First-principles data

Compound, Space group, Case, Functional, Remark, Result, expt.
ScAg, Pm-3m, on the lattice of LaAg, r²SCAN+rVV10, without LO-TO splitting, ω_max(Γ) 59 1/cm, -
MgGeN2 (magnesium germanium nitride), R3m, -, r2SCAN, -, volume 11.9 Å³/atom, -
GaAlBN3, Amm2, -, HSE06, -, calculated smallest direct gap 3.327 eV, -
CdTeMoO6, -, "2D sheet, +3% uniaxial strain in its plane, at right angles to a shortest lattice vector, other dimensions held", PBE0@PBE, -, calculated E_gap 5.43 eV, -
PbTiO3, Pm-3m, at 20 GPa, LDA, -, volume 10.8 Å³/atom, "PbTiO3 (P4mm) at ambient pressure: volume 12.67 Å³/atom (158 K, diffraction)"
WO3 (tungsten trioxide), Pm-3m, -, SevenNet-l3i5 (machine-learned potential), without LO-TO splitting, ω_max(Γ) 587 1/cm, -
NaNbS2, P63/mmc, -, PBE0@PBE, -, calculated smallest direct gap 2.553 eV, -
In2GaNAs2, Imm2, +1.6% biaxial strain in the (010) plane, PBE, -, "DOS within ~0.2 eV of E_F 0.104 states/eV per atom; energy difference ΔE with respect to the unstrained lattice 4.040 meV atom⁻¹; average in-plane normal stress (+ tensile, − compressive) 1.838 GPa", -
h-boron nitride, -, -0.75% biaxial strain in the (0001) plane, r²SCAN+rVV10, -, volume 8.7 Å³/atom, unstrained BN (P63/mmc): volume 9.04 Å³/atom (diffraction)
NaCrSe2, R-3m, -, revPBE, -, largest local magnetic moment (spin contribution) 3.059 μB, "ordered moment 2.3 μB (for Cr, neutron diffraction)"
antifluorite lithium oxide, -, +1% biaxial strain in the (111) plane, GW (G₀W₀@PBE), -, calculated smallest direct gap 7.782 eV, -
Zn2HfSnO6, R3, at 16 GPa, PBEsol, -, lattice parameter a 5.173 angstrom; unit-cell edge length c 13.68 angstrom; ρ_calc 8.234 g/cm³; mean nearest-neighbour distance 1.961 angstrom; minimum distance from Zn to its nearest neighbors 1.948 angstrom; distance from Zn to its farthest first-shell neighbor 1.954 angstrom, -